Calculated properties

Crystal & Symmetry & System & Functional & Result & lab value \\
\hline
ordered In$_{0.6}$Ga$_{0.4}$P$_{0.8}$As$_{0.2}$ & R3m, No. 160 & - & GFN1-xTB (tight binding) & elastic constant C$_{44}$ 26.70 GPa; isotropic Poisson ratio (VRH) 0.312; calculated Vickers hardness (empirical relation) 4.439 GPa; v$_L$ (polycrystal) 4.838 km/s; transverse elastic wave velocity in the polycrystal 2.529 km/s; Debye temperature from elastic constants 289.4 K & - \\
wurtzite AlP & P6$_3$mc, No. 186 & - & PET-OMat-S (machine-learned potential) & elastic constant C$_{44}$ 39.18 GPa & - \\
Li2LaPb & Fm-3m & - & DFT-PBEsol & elastic constant C$_{44}$ 29.14 GPa; isotropic Poisson ratio (VRH) 0.217; v$_L$ (polycrystal) 3.474 km/s; transverse elastic wave velocity in the polycrystal 2.090 km/s; Debye temperature from elastic constants 245.4 K & - \\
ordered AlP$_{0.25}$As$_{0.25}$Sb$_{0.5}$ & R3m, No. 160 & - & SevenNet-l3i5 (machine-learned potential) & elastic constant C$_{44}$ 23.23 GPa; isotropic Poisson ratio (VRH) 0.304; calculated Vickers hardness (empirical relation) 3.863 GPa; v$_L$ (polycrystal) 4.990 km/s; transverse elastic wave velocity in the polycrystal 2.649 km/s; Debye temperature from elastic constants 297.3 K & - \\
L12 TiPt$_3$ & Pm$\bar{3}$m, No. 221 & in the VPt$_3$ lattice & DFT (LDA) & elastic constant C$_{44}$ 179.7 GPa; isotropic Poisson ratio (VRH) 0.306; v$_L$ (polycrystal) 5.241 km/s; transverse elastic wave velocity in the polycrystal 2.772 km/s; Debye temperature from elastic constants 381.1 K & - \\
wurtzite GaAs & P63mc & - & GFN1-xTB (tight binding) & elastic constant C$_{44}$ 22.58 GPa; isotropic Poisson ratio (VRH) 0.274; calculated Vickers hardness (empirical relation) 4.365 GPa; v$_L$ (polycrystal) 4.316 km/s; transverse elastic wave velocity in the polycrystal 2.408 km/s; Debye temperature from elastic constants 276.4 K & GaAs (F-43m): Knoop hardness = 7.35 GPa (Knoop microindentation), longitudinal speed of sound = 5.15 km/s, transverse speed of sound = 3.35 km/s (300 K); GaAs (sphalerite, F-43m): Poisson's ratio = 0.29; GaAs (zincblende, F-43m): Debye temperature = 344 K (300 K) \\
ordered HgS$_{0.5}$Se$_{0.5}$ & P3m1, No. 156 & - & PET-OMat-S+D3(BJ) (machine-learned potential) & elastic constant C$_{44}$ 12.78 GPa; isotropic Poisson ratio (VRH) 0.369; v$_L$ (polycrystal) 3.041 km/s; transverse elastic wave velocity in the polycrystal 1.385 km/s; Debye temperature from elastic constants 153.7 K & - \\
Li$_8$SnO$_6$ & P6$_3$cm, No. 185 & - & rigid-ion Morse (force field) & elastic constant C$_{44}$ 25.76 GPa; isotropic Poisson ratio (VRH) 0.403; v$_L$ (polycrystal) 6.635 km/s; transverse elastic wave velocity in the polycrystal 2.673 km/s; Debye temperature from elastic constants 416.9 K & - \\